Simulation summary

We ran r2SCAN meta-GGA on loellingite FeAs2 (external pressure of 2 GPa) (remark: without LO-TO splitting) and found that its highest optical phonon frequency at Γ is 346 cm⁻¹.

When ZrZnIn intermetallic (space group P6_3/mmc) is calculated with DFT-LDA, the D(E) averaged from about 0.2 eV below to about 0.2 eV above EF is 0.848 states/eV per atom.

When SnGeO4 (space group Cmmm) (under biaxial strain of +3% in the (001) plane, other dimensions fixed) is calculated with B1WC, the computed smallest valence-to-conduction band gap at the same k-point is 2.019 eV.

We ran HSE06 hybrid DFT on AlB3NAs3 (space group Pm) and found that its computed band gap is 0.00 eV.

We ran DD-r²SCANH on the calcium gallium oxide Ca3Ga2O6 (space group I4/mmm) (external pressure of 3 GPa) and found that its computed band gap is 4.71 eV.

When SrCuO6I (space group P312) (+1.5% uniaxial strain along [1-100], other dimensions held) is calculated with DFT (PBEsol) (remark: doubtful: two programs disagree under PBEsol), the magnetic moment per atom is 0.22 μB per atom.

We ran HSE12+SOC on HfPtNiZn intermetallic (space group F-43m) (under biaxial strain of +2% in the (111) plane) and found that its D(E) averaged from about 0.2 eV below to about 0.2 eV above EF is 0.420 states/eV per atom, its ⟨vF⟩ is 6.568 10⁵ m/s, its strain energy Es is 10.38 meV per atom and its half-trace of the in-plane stress tensor (compression negative) is 5.426 GPa.

When Hf2H4Se3S (space group Cm) is calculated with SevenNet-0+D3(BJ) (machine-learned potential) (remark: doubtful: it relaxed to a cell whose proportions differ from the given one's by over 8%), the V/N is 17.3 Å3/atom.

When EuGe2-type BaSi2 (-1.6% uniaxial deformation along [11-20]) is calculated with rMS-RPBEl, the V/N is 25.5 Å3/atom. Experiment gives unstrained BaSi2 (P-3m1) a volume of 25.20 Å³/atom (diffraction).

When Ba2Sr2Ca4Si3Ge (space group I4mm) is calculated with DFT-LDA, the V/N is 30.3 Å3/atom.

We ran HSE06 hybrid DFT on the lithium titanium fluoride Li2TiF6 (space group Fm-3m) and found that its ρ is 2.573 g cm⁻³, its average nearest-neighbor distance is 2.044 Å, its a-axis lattice constant is 7.684 Å and its mean distance d_avg of the 12 nearest atoms from the Li site is 2.717 Å.

When the lanthanum titanium bismuth oxide LaTiBiO6 (space group P312) is calculated with HSE06 hybrid DFT, the computed band gap is 3.44 eV.

When MgZnSe2 (space group Cm) is calculated with PET-OMat-S (machine-learned potential), the V/N is 25.3 Å3/atom.

When TaMoS3Te (space group P3m1) (under biaxial strain of -2% in the (0001) plane) is calculated with rVV10, the computed band gap is 0.00 eV.

When the titanium niobium boride TiNb2B4 (space group Immm) is calculated with HSE06 hybrid DFT, the V/N is 10.1 Å3/atom.

We ran HSE06 hybrid DFT on the strontium silver zinc phosphide Sr3Ag2Zn2P4 (space group P-3m1) and found that its formation energy per atom is -0.80 eV/atom.

We ran MACE-MPA-0 (machine-learned potential) on Al3N2As (space group P3m1) (same cell size and shape as Ga3N2As) (remark: without LO-TO splitting) and found that its highest optical phonon frequency at Γ is 738 cm⁻¹.

We ran r2SCAN meta-GGA on SrCaZn2Te2O10 (space group C2) (remark: doubtful) and found that its mh* (harmonic average over directions) is 2.030 mₑ.

When vacancy-ordered double perovskite Rb2PtBr6 is calculated with PET-MAD-S 1.6 (machine-learned potential), the V/N is 32.4 Å3/atom.

When CaMgZn2Al intermetallic (space group I-4m2) (under biaxial strain of -1.5% in the (001) plane) is calculated with r2SCAN meta-GGA, the relative change in the (001) interplanar spacing is 1.316 %.

We ran PET-MAD-S 1.6 (machine-learned potential) on Ta2W4Nb intermetallic (space group R-3m) and found that its bulk modulus is 187 GPa.

We ran DFT (PBEsol) on Ti2Nb2Ru intermetallic (space group I4/mmm) and found that its D(E) averaged from about 0.2 eV below to about 0.2 eV above EF is 1.006 states/eV per atom, its polycrystalline shear modulus in the Voigt-Reuss-Hill approximation is 61.30 GPa, its Young's modulus (Voigt–Reuss–Hill average) is 165.1 GPa, its C11 is 281.9 GPa, its C12 is 129.1 GPa and its C13 is 131.9 GPa.

We ran r2SCAN meta-GGA on Cd2Zn3S4Se (space group I-4m2) and found that its formation energy per atom is -0.89 eV/atom.

When InAl (space group Pmmn) is calculated with DFT (PBEsol), the V/N is 21.4 Å3/atom.

When GeSb2Te4 (space group R3m) is calculated with r²SCAN+rVV10, the a-axis lattice constant is 4.224 Å, the c-axis lattice parameter is 42.88 Å, the ρ is 6.215 g cm⁻³ and the average nearest-neighbor distance is 2.963 Å. As measured, GeSb2Te4 (stable, layered, R-3m) has a density of 6.467 g/cm³ (calculated from lattice parameters).

When the magnesium nitride Mg3N2 (space group R-3c) is calculated with DFT (PBEsol), the computed smallest valence-to-conduction band gap at the same k-point is 1.232 eV. In experiments on Mg3N2 (anti-bixbyite, Ia-3), the band gap is 2.8 eV.

When scheelite-type CaWO4 is calculated with r2SCAN meta-GGA, the computed band gap is 4.49 eV.

We ran HSE06 hybrid DFT on GeS (space group P3m1) and found that its computed smallest valence-to-conduction band gap at the same k-point is 1.792 eV. As measured, GeS (Pnma) has a smallest direct gap of 1.6 eV (single crystal, room-temperature absorption).

We ran r2SCAN meta-GGA on WC-type NbN (space group P-6m2) and found that its V/N is 10.9 Å3/atom. As measured, NbN (P-6m2) has a volume of 10.44 Å³/atom (diffraction).

We ran r2SCAN meta-GGA on Ca4As2HBr (space group R-3m) (same cell size and shape as Sr4As2HBr) and found that its average nearest-neighbor distance is 3.060 Å and its mean distance d_avg of the 6 nearest atoms from the Ca site is 3.134 Å.

We ran PET-MAD-S 1.6+D3(BJ) (machine-learned potential) on Cd3Hg3Se2Te4 (space group C222) and found that its bulk modulus is 43 GPa.

When vulcanite CuTe (space group Pmmn) (+1.5% biaxial strain in the (001) plane) is calculated with r²SCAN+rVV10 (remark: doubtful), the D(E) averaged from about 0.2 eV below to about 0.2 eV above EF is 0.361 states/eV per atom and the ⟨vF⟩ is 7.129 10⁵ m/s.